DFT results

YSbO₄ (#65) by r2SCAN meta-GGA → density ρ 5.715 g cm⁻³, average nearest-neighbor distance 2.024 Å, lattice constant a 6.866 Å, lattice constant b 7.174 Å, unit-cell parameter c 3.240 Å, average distance from the Y site to its 6 nearest neighbors 2.239 Å
ZrSnICl₅ (#1) by HSE06 hybrid DFT → bulk modulus B_0 8 GPa
Ga₄Mn (#229), +2% biaxial strain in the (001) plane by r²SCAN+rVV10 → atomic volume 17.6 Å³ per atom
Sr₂SiO₄ (#70) by HSE06 hybrid DFT (remark: doubtful) → m_h* (harmonic average over directions) 2.137 m₀
cubic MoBaO₃, +1.2% biaxial strain in the (001) plane by r2SCAN meta-GGA → density of states within about 0.2 eV of the Fermi energy 0.393 states/eV per atom, total energy per atom referenced to zero strain 3.382 meV atom⁻¹, ⟨σ_∥⟩ (tension positive) 3.731 GPa
IrY₃Mg₃Si₂ (#189) by r2SCAN meta-GGA → formation energy per atom -0.72 eV atom⁻¹
Ag₃Pt₂Sr (#191) by GGA-PBEsol → bulk modulus B_0 112 GPa
cubic perovskite CsMgCl3 (Pm-3m), at 4 GPa by BLYP → min. optical phonon freq. at Γ (imag. as negative) 90.73 cm^-1, average high-frequency dielectric constant 3.000, direction-averaged n(0) 1.732, optical birefringence (extraordinary minus ordinary) 0.000
SrMgHfPt2 (I-4m2) by MACE-MPA-0 (machine-learned potential) → bulk modulus B_0 74 GPa
Sr₂GeO₄ (#139), +2% biaxial strain in the (001) plane by r²SCAN+D3(BJ)-ATM → total energy per atom referenced to zero strain 7.447 meV atom⁻¹, ⟨σ_∥⟩ (tension positive) 4.438 GPa
ZnRbP (#194) by r2SCAN meta-GGA (remark: doubtful) → conduction-band effective mass 0.18 m₀
TiMnRhGe (F-43m) by GGA-PBEsol → G_VRH 107.4 GPa, VRH Young's modulus 278.6 GPa, C11 376.5 GPa, C12 154.3 GPa, C44 105.0 GPa
Zn₂Ag₃Ca (#65) by GGA-PBEsol → atomic volume 18.6 Å³ per atom
PbRb₂Cl₆ (#164), on the lattice of Cs2PbCl6 by HSE06 hybrid DFT → calculated E_g (direct) 2.735 eV
Cu₂MgS₂Se (#119) by HSE06 hybrid DFT → calculated energy band gap 0.00 eV
ZnAl2B6 (P6/mmm) by HSE12s+SOC → atomic volume 8.6 Å³ per atom
Sc2O2Se (P-3m1) by GGA-PBEsol → m_h* (harmonic average over directions) 0.452 m₀, G_VRH 74.37 GPa, VRH Young's modulus 189.0 GPa, C11 223.9 GPa, C12 96.67 GPa
Sn₂BeMgAs₄ (#82) by PET-OMAD-S (machine-learned potential) → formation energy per atom -0.20 eV atom⁻¹
RuRhAl (Cmcm) by GGA-PBEsol → min. optical phonon freq. at Γ (imag. as negative) -87.27 cm^-1
NiRh₂LaB (#123) by optB88-vdW → atomic volume 15.1 Å³ per atom
AlRu₃Ti₂ (#123), +1.2% biaxial strain in the (001) plane by MS-B86bl (remark: doubtful) → density of states within about 0.2 eV of the Fermi energy 0.449 states/eV per atom
KNa2ZnH5 (Immm) by r2SCAN meta-GGA → maximum distance from K to its first-shell neighbors 2.890 Å
Ge₃Si (#156), +2% biaxial strain in the (0001) plane by PET-OMat-S (machine-learned potential) → atomic volume 23.7 Å³ per atom
Sc₃YGe₄ (#8) by r2SCAN meta-GGA → average distance between Sc and its 7 nearest neighbours 2.904 Å, average distance between Y and its 7 nearest neighbours 2.927 Å
MoZr₅Si₄ (#83) by GGA-PBEsol → C33 226.0 GPa, C44 126.2 GPa, Poisson's ratio (Hill) 0.227, longitudinal sound speed in the polycrystalline material 6.853 km/s, polycrystalline transverse sound velocity 4.074 km/s, θ_D from elastic constants 517.7 K
NbLu₃O₇ (#63), on the lattice of La3NbO7 by GGA-PBEsol → min. optical phonon freq. at Γ (imag. as negative) -127.5 cm^-1, average high-frequency dielectric constant 5.040, direction-averaged n(0) 2.245
stibnite Sb2S3 (Pnma) by PET-OMat-S+D3(BJ) (machine-learned potential) → atomic volume 23.4 Å³ per atom [experiment: volume = 24.38 Å³/atom (293 K, diffraction)]
In₃V₂ (#12) by GGA-PBEsol → bulk modulus B_0 93 GPa
monoclinic WZnO₄, -2.4% uniaxial strain along [001] by r2SCAN meta-GGA → atomic volume 10.9 Å³ per atom [experiment: unstrained WZnO4 (P2/c): volume = 11.03 Å³/atom (diffraction)]
Cr4C5 (I4/m) by MACE-MPA-0 (machine-learned potential) → formation energy per atom 0.43 eV atom⁻¹
MgHg₂SeTe₂ (#44), at 3 GPa by HSE06 hybrid DFT → calculated E_g (direct) 0.868 eV
Ni₅V (#12), +1.5% uniaxial strain along [001] by r2SCAN meta-GGA (remark: without LO-TO splitting) → highest Γ-point phonon frequency 282 cm^-1